First-principles data

Within GLLB-SC, K2Al2O3F2 (C2/m) is found to have a calculated widest gap near the Fermi level of 8.239 eV and a calculated gap between filled and empty levels of 8.239 eV.
A neutral vacancy on the oxygen sublattice (next to 3 Ga and 2 Mg) in MgGaAlO4 (C2/m) (supercell of 42 atoms) was studied in HSE06, where its calculated widest gap near the Fermi level equals 4.237 eV and its calculated gap between filled and empty levels equals 4.237 eV.
Within GW (G0W0@HSE06), Cr substituting for Ca in scheelite-type CaMoO4 (I41/a) (1 in 4) is found to have a calculated widest gap near the Fermi level of 3.604 eV and a calculated gap between filled and empty levels of 3.604 eV. In the lab, undoped CaMoO4 (tetragonal scheelite, I41/a) shows a band gap of 4.5 eV (single crystal, optical absorption).
Within DD-r²SCANH, a neutral vacancy on the oxygen sublattice (2-fold site) in BaZnCr2O8 (R-3) (supercell of 36 atoms) is found to have a calculated widest gap near the Fermi level of 3.550 eV, a calculated gap between filled and empty levels of 3.550 eV, a net spin moment of the cell of 2 μB and a largest spin moment on one atom of 1.681 μB.